Crystal & Symmetry & Case & Theory & Remark & Result & experiment \\
\hline
LaCuSi & No. 129 & - & PET-OMat-S (machine-learned potential) & - & V/N 21 A^3/atom & LaCuSi (P63/mmc): volume 21.41 Å³/atom (diffraction) \\
C10H24Cu2N4O8 & P-1 & - & HSE12s & not the ground state & maximum spin magnetic moment on a single atom 0.788 μB & - \\
Ba$_{2}$CoOsO$_{6}$ & No. 139 & - & GGA-PBEsol & not the ground state & average DOS within approximately ±0.4 eV of the Fermi level 0.669 states/eV per atom; spin polarization around the Fermi energy 7.88 %; maximum spin magnetic moment on a single atom 2.545 μB & - \\
CaPtO3 & Cmcm & +0.75% shear strain between [100] and [010] & GGA-PBEsol & - & strain-induced change in total energy 0.173 meV per atom; shear stress 0.645 GPa & - \\